{"formula": "Ca4Pt2Pd", "sg": "No. 166", "xc": "PET-OMat-S (machine-learned potential)", "volume [Å3/atom]": 24.5}
{"formula": "Hf2ScRu4In", "sg": "P2/m", "xc": "DFT-r2SCAN", "volume [Å3/atom]": 16.5}
{"formula": "PdGa3", "sg": "No. 63", "xc": "DFT-PBEsol", "volume [Å3/atom]": 16.2}
{"formula": "ScTeSe", "sg": "Cmcm", "xc": "DFT-r2SCAN", "volume [Å3/atom]": 27.1}
{"formula": "K3AgAu2As2", "sg": "No. 12", "xc": "PBEsol+D3", "volume [Å3/atom]": 25.5}
{"formula": "Bi4SnSiO10", "sg": "No. 8", "xc": "DFT-HSE06", "volume [Å3/atom]": 15.3}
{"formula": "Sr2CuCrO3S", "sg": "No. 129", "xc": "DFT-r2SCAN", "volume [Å3/atom]": 14.6}
{"formula": "In4AlP2Sb3", "sg": "No. 44", "xc": "DFT-r2SCAN", "volume [Å3/atom]": 29.9}
{"formula": "GaBiO4", "sg": "No. 65", "xc": "DFT-HSE06", "volume [Å3/atom]": 11.7}
{"formula": "Au4Bi4O4Se3S", "sg": "No. 44", "xc": "DFT-PBEsol", "volume [Å3/atom]": 18.8}
{"formula": "TaCrGe", "sg": "No. 189", "xc": "DFT-PBEsol", "volume [Å3/atom]": 14.2}
{"formula": "Pb2Sn2SeTe3", "sg": "No. 65", "xc": "r²SCAN+rVV10", "volume [Å3/atom]": 31.7}
{"formula": "MnAu2Sn6", "sg": "No. 71", "xc": "DFT-PBEsol", "volume [Å3/atom]": 23.5}
{"formula": "BaTiO3 (barium titanate)", "sg": "No. 11", "xc": "DFT-PBEsol", "volume [Å3/atom]": 18.8, "experiment": "BaTiO3 (R3m): volume = 12.84 Å³/atom (diffraction)"}
{"formula": "RbKNaCuF6", "sg": "No. 216", "xc": "DFT-PBEsol", "volume [Å3/atom]": 14.4}
{"formula": "Mo3W", "sg": "No. 225", "xc": "DFT-r2SCAN", "volume [Å3/atom]": 15.7}
{"formula": "SrLaCo", "sg": "No. 63", "xc": "DFT-PBEsol", "volume [Å3/atom]": 30.6}
{"formula": "ZrSnSe4", "sg": "No. 2", "xc": "rVV10", "remark": "doubtful: it relaxed to a cell whose proportions differ from the given one's by over 8%", "volume [Å3/atom]": 27.2}
{"formula": "Y4Co2NiGa", "sg": "No. 25", "xc": "DFT-PBEsol", "volume [Å3/atom]": 20.0}
{"formula": "Pd5Se", "sg": "P-1", "xc": "DFT-PBEsol", "volume [Å3/atom]": 14.9}
{"formula": "TiCrMnAl", "sg": "No. 216", "xc": "DFT-r2SCAN", "remark": "doubtful", "volume [Å3/atom]": 13.8}
{"formula": "FeNi5", "sg": "P2/m", "xc": "MEAM (force field)", "volume [Å3/atom]": 11.1}
{"formula": "TiPt5", "sg": "No. 65", "xc": "DFT-r2SCAN", "volume [Å3/atom]": 15.1}
{"formula": "Fe5GaSn2", "sg": "No. 65", "xc": "DFT-PBEsol", "volume [Å3/atom]": 13.5}